NaYS<sub>2</sub> (space group P-3m1) by DFT (PBEsol) => volume 22.6 Å³ per atom; vs experiment: NaYS2 (R-3m): volume = 22.49 Å³/atom (302 K, diffraction)
Cr<sub>8</sub>Al<sub>3</sub>B (space group P422) by MACE-MPA-0 (machine-learned potential) => lowest optical phonon at the zone centre (negative if imaginary) 77.53 cm⁻¹
CaPdF<sub>6</sub> (space group Fm-3m) by r2SCAN meta-GGA => formation energy -2.50 eV per atom
NiSe<sub>6</sub>Br<sub>2</sub> (space group P-1) by vdW-DF => formation energy -0.20 eV per atom